Calculated properties

HSE06 predicts that Ca<sub>4</sub>BiTe<sub>2</sub>Br(1 0 0) surface (I4/mmm) (film thickness 12.5 Å) has an E<sub>vac</sub> − E<sub>CBM</sub> of 2.48 eV. r²SCAN gives Fe at the vanadium position in B2 VRu (substituted fraction x = 1/16) an average distance from the impurity site to the 8 nearest atoms of 2.635 angstrom. MACE-MPA-0 (machine-learned potential) predicts that Cd<sub>6</sub>Zn<sub>6</sub>S<sub>9</sub>TeSe<sub>2</sub> (P31m) has a bulk modulus K of 53 GPa. rev-vdW-DF2 gives Fe<sub>6</sub>CoNi<sub>3</sub> (P4mm) (remark: doubtful: it includes the strain energy of another functional's geometry) an E<sub>f</sub> of 0.02 eV/atom. HSE06 predicts that LiInF<sub>3</sub> (P-1) has a computed bandgap of 4.83 eV. r²SCAN+SOC gives Cu<sub>5</sub>Sb(0 1 0) surface (C2/m) (film thickness 5.6 Å) a workfunction of 4.56 eV. LDA gives a neutral Se self-interstitial in Ca<sub>5</sub>MnSe<sub>6</sub> (C2/m) (relative to the pure elements, supercell of 36 atoms) (remark: doubtful: it includes the strain energy of another functional's geometry) a ΔE<sub>f</sub> of 0.95 eV. LDA gives Ni2AgCuIn2 (P3m1) a density of electronic states g(E) within roughly 0.2 eV on either side of the Fermi level of 0.470 states/eV per atom. PET-OMAD-S (machine-learned potential) predicts that Sn at the Al position in AlBiS<sub>2</sub> (C2/m) (substituted fraction x = 1/8) has a substitutional energy of 1.98 eV. HISS gives BaMnP<sub>2</sub>Se<sub>8</sub>(10-10) surface (P-3) (film thickness 5.3 Å) (remark: doubtful) an E<sub>vac</sub> − E<sub>CBM</sub> of 5.71 eV. PBEsol gives neutral Ru on the Sn site in ZrRu<sub>2</sub>Sn (Fm-3m) (relative to the pure elements, supercell of 32 atoms) a ΔE<sub>f</sub> of 3.29 eV. PBEsol predicts that CoSn2 (I4/mcm) has an average volume per atom of 17.7 Å³/atom. Measurements on it find a volume of 18.42 Å³/atom (diffraction).